Calculations on a neutral tantalum self-interstitial in ordered NaTa0.5Nb0.5O3 in R3 (40-atom supercell) with PBE yield a maximum displacement of a host atom from its unrelaxed position of 3.256 Å.
Calculations on a film, in (0001) orientation, of Zr3Al (t ≈ 10 Å, outermost Zr atoms replaced with Nb) with PBEsol yield a calculated Eg of 0.00 eV.
With LDA, we obtain for TaW(110) surface in Pm-3m (4.6 Å slab) (remark: doubtful: it includes the strain energy of another functional's geometry) a specific surface energy of 3.22 J m⁻².
With PET-OMat-S (machine-learned potential), we obtain for Ba4Sn3PbS8 in P1 an isotropic aggregate VS of 1.552 km s⁻¹ and a ΘD (elastic) of 163.6 K.
Calculations on ordered Mg0.75Zn0.25S(11-20) surface in R-3m (5.5 Å slab) with PBEsol yield an electron affinity (EA) of 4.24 eV.
Calculations on a neutral iron-site vacancy in alpha-BiFeO3 (30-atom supercell) with PBEsol yield a total magnetization of the cell of 0.004 Bohr magnetons and a largest single-site spin moment (m_max) of 3.675 Bohr magnetons.
With PBEsol, we obtain for V2Al5 in P4/mbm a ΔHf of -0.19 eV per atom.
With PET-OMat-S (machine-learned potential), we obtain for In2AlP2Sb(010) surface in Imm2 (4.2 Å slab) a specific surface energy of 0.44 J m⁻².
With PET-OMAD-S+D3(BJ) (machine-learned potential), we obtain for ZnSe in P4/nmm a mean atomic volume of 19.9 Å³ per atom. Experiment gives ZnSe (F-43m) a volume of 22.55 Å³/atom (diffraction).
With WC, we obtain for rock-salt MnO(001) surface in Fm-3m (13.3 Å slab) (remark: not the ground state) a magnetic moment per atom of 2.41 μB/atom.
Calculations on LaSn2 in Cmmm with PBEsol yield a mean atomic volume of 27.8 Å³ per atom.
Calculations on Al2GaB3N3P3(10-10) surface in P31m (4.8 Å slab) with r2SCAN yield an electron affinity (EA) of 3.82 eV.